Simulation summary

Within rVV10, CuF2 [Pbca, No. 61] (-0.5% [100] uniaxial strain) is found to have a maximum atom-resolved spin moment of 0.642 μB, an E_strain of 0.084 meV per atom and a stress along the uniaxial loading direction (positive for tension) of -0.336 GPa. Measurements on unstrained CuF2 (monoclinic distorted rutile, P21/c) find an ordered moment of 0.75 μB (for Cu, neutron powder diffraction). A freestanding sheet of GaTe was studied in PBEsol, where its electron effective mass m* equals 0.27 m₀.